| Formula | Symmetry | Case | Method | Result | lab value |
|---|---|---|---|---|---|
| CsLi2TeI | I4mm | - | HSE06 hybrid DFT | computed smallest direct gap 3.704 eV | - |
| hexagonal Na$_{3}$Sr$_{3}$AsSb$_{2}$ | P$\bar{6}$2m, no. 189 | under 1.5 GPa pressure | HSE06 hybrid DFT | computed smallest direct gap 1.781 eV | - |
| rhombohedral SbSeBr | R3m, no. 160 | - | DD-r²SCANH | computed smallest direct gap 1.451 eV | - |
| GeBi2Te4 | R-3m | -0.75% uniaxial strain along [1-100] | HSE06 hybrid DFT | computed smallest direct gap 1.066 eV | unstrained GeBi2Te4 (R-3m): band gap = 0.2 eV |
| K2S2O5 | P21/m | -2.25% biaxial strain in the (001) plane, other dimensions held | HSE06 hybrid DFT | computed smallest direct gap 5.012 eV; strain energy 3.799 meV/atom; average in-plane stress (σ$_{xx}$ + σ$_{yy}$)/2 (tensile > 0) -1.583 GPa | - |
| Ca2BaTe3 | P-3m1 | - | TASK | computed smallest direct gap 3.511 eV | - |
| Li4RaSb2 | R-3m | +1% biaxial strain in the (0001) plane | HSE06 hybrid DFT | computed smallest direct gap 1.620 eV; strain energy 1.255 meV/atom; average in-plane stress (σ$_{xx}$ + σ$_{yy}$)/2 (tensile > 0) 0.771 GPa | - |
| tetragonal Ba$_{4}$SbTe$_{2}$Br | I4/mmm, no. 139 | - | HSE06 hybrid DFT | computed smallest direct gap 1.257 eV | - |
| CuAu-type CuInS$_{2}$ | - | - | HSE06 hybrid DFT | computed smallest direct gap 1.251 eV; directional harmonic mean hole mass ⟨1/m$_{h}$*⟩⁻¹ 0.383 m₀ | CuInS2 (roquesite, I-42d): hole mass = 1.3 m_e (Hall effect); CuInS2 (tetragonal, I-42d): band gap = 1.5 eV (direct) |
| trigonal Ga$_{2}$AlN$_{3}$ | P3m1, no. 156 | +3% strain along the [0001] axis, no transverse cell relaxation | DD-RSH-CAM | computed smallest direct gap 3.751 eV | Ga2AlN3 (alloy, P63mc): band gap = 4.09 eV (film, photoluminescence peak) |
| monoclinic InGa$_{5}$Te$_{3}$Se$_{3}$ | Cm, no. 8 | - | HSE06+D3(BJ) | computed smallest direct gap 1.608 eV; directional harmonic mean hole mass ⟨1/m$_{h}$*⟩⁻¹ 0.376 m₀; polycrystalline shear modulus in the Voigt-Reuss-Hill approximation 19.36 GPa; VRH Young's modulus 47.98 GPa; Poisson's ratio from the Hill-averaged bulk and shear moduli 0.239 | - |
| hafnon (HfSiO$_{4}$) | - | ε$_{biax}$ = +1.5% in the (001) plane | r2SCAN meta-GGA | computed smallest direct gap 6.127 eV | - |
| tetragonal ordered Mg$_{0.2}$Zn$_{0.8}$S | I$\bar{4}$, no. 82 | - | HSE06 hybrid DFT | computed smallest direct gap 3.597 eV | - |
| triclinic In$_{2}$AlGaB$_{2}$N$_{6}$ | P1, no. 1 | - | HSE06 hybrid DFT | computed smallest direct gap 3.175 eV | - |
| wolframite-type ScTaO4 | P2/c | +1.5% biaxial strain in the (010) plane, other dimensions held | DFT-LDA | computed smallest direct gap 3.869 eV | - |
| tetragonal SrTaNO$_{2}$ | P4mm, no. 99 | using the BaTaNO$_{2}$ cell parameters | MS0 | computed smallest direct gap 2.145 eV | unstrained SrTaNO2 (I4/mcm): optical gap = 2.1 eV (powder, diffuse reflectance onset) |